Calculated properties

Sc2SeTe2 in R-3m by MACE-MPA-0 (machine-learned potential) (remark: doubtful: it includes the strain energy of another functional's geometry) -> formation energy -1.32 eV/atom
zincblende gallium(III) antimonide by LDA (remark: without LO-TO splitting) -> highest zone-center phonon 230 cm-1 [lab value: highest zone-centre phonon = 225.6 cm⁻¹ (zinc blende, Raman scattering)]
TaVCSi in R3m by PET-OMAD-S (machine-learned potential) -> formation energy -0.50 eV/atom
LaIr3 in R-3m, +1% uniaxial strain along [1-100] by r2SCAN -> volume 18.6 Å³/atom
GeSb2STe3, sheet, +3% uniaxial strain in its plane, at right angles to a shortest lattice vector by r2SCAN (remark: doubtful) -> electron effective mass 0.30 m_e
WNb2 in P-3m1, under biaxial strain of +1% in the (0001) plane by LDA (remark: doubtful) -> mean Fermi velocity 4.832 10⁵ m/s
CaAl2Si2 in P-3m1, under biaxial strain of +3% in the (0001) plane by PBEsol+D3 -> density of states within about 0.2 eV of the Fermi level 0.185 states/eV per atom, energy relative to the unstrained cell 17.96 meV/atom, mean in-plane stress, positive in tension 4.310 GPa
InGa2N3 in Cm, Cm site ordering, fraction of unlike pairs = 44% by PET-OMAD-S (machine-learned potential) -> energy relative to the Cm order with 50% unlike pairs 19.58 meV/atom
Nb2SnO6 in P-3m1, at p = 4 GPa by PBE0@PBE -> calculated band gap 2.72 eV [lab value: Nb2SnO6 (C2/c) at ambient pressure: band gap = 2.4 eV]
In2GaN3 in Cm, -1.2% [001] uniaxial strain by PBE -> volume 14.5 Å³/atom
Heusler TiFe2Sn in Fm-3m, -2.4% biaxial strain in the (001) plane, other dimensions held by r2SCAN (remark: without LO-TO splitting) -> highest zone-center phonon 306 cm-1
ordered PbZr0.5Ti0.5O3 in R3m by LAK -> calculated smallest direct gap 3.372 eV
ZrGeSi4N8 in R3m, +1% biaxial strain in the (11-20) plane by SevenNet-l3i5+D3(BJ) (machine-learned potential) -> energy relative to the unstrained cell 2.840 meV/atom, mean in-plane stress, positive in tension 4.712 GPa
Pb2Zr7O16 in R-3 by MACE-MPA-0 (machine-learned potential) -> formation energy -3.15 eV/atom
Ga2PAs in F-43m by PBEsol -> lattice constant a 11.10 Å, density 4.773 g/cm³, mean distance to the nearest neighbour 2.383 Å
Fe2ZrSi2 in I4/mmm by rev-vdW-DF2 -> volume 13.7 Å³/atom
cubic germanium(II) telluride in Fm-3m by PBEsol -> lattice constant a 5.893 Å, density 6.498 g/cm³, mean distance to the nearest neighbour 2.947 Å [lab value: a = 6 Å (cubic rock-salt), density = 6.14 g/cm³ (halite)]
A-type scandium sesquioxide by PBE -> volume 11.2 Å³/atom [lab value: Sc2O3 (Ia-3): volume = 11.80 Å³/atom (diffraction)]
lithium metatitanate in C2/c by optB88-vdW (remark: doubtful) -> hole mass (harmonic mean over directions) 1.291 m_e
diamond-cubic germanium in Fd-3m by LDA -> bulk modulus 73 GPa [lab value: bulk modulus = 77 GPa (experimental reference value)]
ZrGeO4 in I41/a by PBE -> formation energy -2.53 eV/atom
Ga2AlSb3 in Imm2, +2% uniaxial strain along [100] by WC (remark: doubtful: the gap is so narrow that the bands may be crossed or inverted) -> calculated band gap 0.04 eV
ordered Hf0.25Ti1.75N in Imm2 by PBEsol -> longest distance from N to its first shell of neighbours 2.166 Å
IrNi2Si6 in P-3m1 by PBE -> volume 14.2 Å³/atom